Q: What does DFT (PBEsol) give for Be3La2P4 (P-6m2)?
A: The computed band gap is 0.00 eV.

Q: What does DFT (r2SCAN) give for In3AlGa2Zn3O12 (Cm) (remark: doubtful: it includes the strain energy of another functional's geometry)?
A: The energy of formation is -1.99 eV per atom.

Q: What does DFT (PBEsol) give for Fe4TeSeO12 (Cmmm)?
A: The net moment is 0.32 μB per atom.

Q: What does hybrid DFT (HSE06) give for a chalcopyrite CuInSe2(110) slab (film thickness 8.2 Å)?
A: The electron affinity is 4.10 eV.
Measurements on CuInSe2 (I-42d) find an electron affinity of 4.58 eV.

Q: What does DFT (PBE) give for a wurtzite AlN(10-10) slab (film thickness 13.5 Å)?
A: The mean distance to the nearest neighbour is 1.859 Å, the distance between the film's outermost nuclei is 11.64 Å and the shortest distance between two atoms is 1.775 Å.

Task: estimate the DFT (r2SCAN) result for a 2D sheet of orthorhombic GeSe (1L).
Answer: ionization potential 4.59 eV
In the lab, GeSe (orthorhombic (GeS-type, Pnma)) shows an ionisation energy of 5.47 eV (photoemission).

Q: What does DFT (PBEsol) give for a neutral Ge-on-Si antisite (site 1 of 7) in GeSi7 (Pm) (32-atom cell, Ge-rich)?
A: The defect formation energy is 0.07 eV.

Task: estimate the AM05 result for a Cd3SSeTe(010) slab (Cm) (film thickness 6.5 Å).
Answer: ionization potential 5.54 eV

Task: estimate the vdW-DF2 result for VSn2PtS8 (P2) (remark: doubtful: it includes the strain energy of another functional's geometry).
Answer: energy of formation -0.46 eV per atom

Q: What does DFT (PBEsol) give for MgCdZnO3 (P3m1)?
A: The volume is 10.7 Å³ per atom.

Task: estimate the DFT (PBE) result for BaSi2 (I41/amd).
Answer: volume 25.9 Å³ per atom
Experiment gives BaSi2 (P-3m1) a volume of 25.20 Å³/atom (diffraction).

Q: What does PBE+D3 give for Mg3ZnS4 (Pm-3m)?
A: The volume is 17.6 Å³ per atom.

Q: What does DFT (PBE) give for the (11-20) surface of TaNbCP (P-6m2) (8.1 Å film)?
A: The computed band gap is 0.00 eV.

Task: estimate the DFT (PBE) result for a zinc-for-aluminum substitution (ZnAl) in ScAlIn2O6 (R3) (substituted fraction x = 1/4) (remark: doubtful: a missing or small moment may come from starting with too little spin, or none).
Answer: computed widest gap near the Fermi level 2.683 eV

Task: estimate the PET-OMat-S (machine-learned potential) result for Ta2NbSi6 (C222).
Answer: energy of formation -0.49 eV per atom

Task: estimate the DFT (PBEsol) result for C substituting for N (next to 1 Al and 3 Ga) in GaAlN2 (Pmn21) (1 in 16).
Answer: substitution energy 4.27 eV

Task: estimate the DFT (PBE) result for a sheet of WMoTe4 (Pmn21) (2 layers).
Answer: density of states within about 0.2 eV of the Fermi level 0.234 states/eV per atom

Task: estimate the DFT (PBE) result for a bismuth-for-molybdenum substitution (BiMo) in a sheet of NbMoS4 (with 16.7% bismuth and -1% equibiaxial strain in the sheet plane).
Answer: density of states within about 0.4 eV of the Fermi level 0.371 states/eV per atom

Task: estimate the DFT (LDA) result for a rhombohedral V2O3(0001) slab (film thickness 7.1 Å) (remark: doubtful).
Answer: work function 3.79 eV
In experiments on V2O3 (R-3c), the work function is 4.9 eV (average for clean surface).

Task: estimate the PET-OMat-S (machine-learned potential) result for Cs2LiSbBr6 (Amm2).
Answer: volume 39.0 Å³ per atom

Q: What does PBEsol+D3(BJ) give for a sheet of gamma-InSe (R3m) (3 layers)?
A: The ionization potential is 5.32 eV.

Task: estimate the revPBE+D3(BJ) result for δ-GaSe.
Answer: mean electron mass 0.13 electron masses
As measured, GaSe (phase not stated) has an electron mass of 0.5 m_e (in the basal plane).

Task: estimate the PBEsol+U+D3 result for an AgCu3O2(0001) slab (R-3m) (film thickness 12.3 Å).
Answer: ionization potential 5.49 eV

Task: estimate the DFT (PBEsol) result for a Mg3ZnO4(11-20) slab (R-3m) (film thickness 6.0 Å).
Answer: mean distance to the nearest neighbour 1.998 Å, distance between the film's outermost nuclei 4.458 Å and shortest distance between two atoms 1.974 Å

Q: What does DFT (r2SCAN) give for a Sr2TiSnO6(100) slab (P4/mbm) (film thickness 5.7 Å)?
A: The electron affinity is 2.57 eV.

Task: estimate the DFT (PBE) result for a neutral magnesium vacancy (VMg) in MgCu2O4 (C2/c) (cell size N_atoms = 28).
Answer: net spin moment of the cell 2 μB and largest spin moment on one atom 0.231 μB

Q: What does DFT (PBE) give for a hexagonal close-packed Zr(10-10) slab (film thickness 11.0 Å) (remark: doubtful: it includes the strain energy of another functional's geometry)?
A: The surface energy is 1.66 J/m².
In experiments on Zr (α (hcp), P63/mmc), the mean surface energy is 1.9 J/m².

Task: estimate the SCAN result for a Mg4ZnO5(100) slab (C2/m) (film thickness 12.9 Å).
Answer: electron affinity 3.94 eV

Q: What does DFT (r2SCAN) give for a silicon-for-arsenic substitution (SiAs) in ThCr2Si2-type BaRu2As2 (with 10% silicon)?
A: The density of states within about 0.4 eV of the Fermi level is 0.350 states/eV per atom.

Q: What does DFT (PBE) give for a NiAs-type PtSb(11-20) slab (P63/mmc) (film thickness 8.5 Å)?
A: The density of states within about 0.2 eV of the Fermi level is 0.436 states/eV per atom.

Task: estimate the MS2 result for Si4GeC (Pm).
Answer: density of states within about 0.4 eV of the Fermi level 0.201 states/eV per atom

Q: What does DFT (PBEsol) give for an Y2Al2GeSi(010) slab (Amm2) (film thickness 8.0 Å)?
A: The work function is 3.62 eV.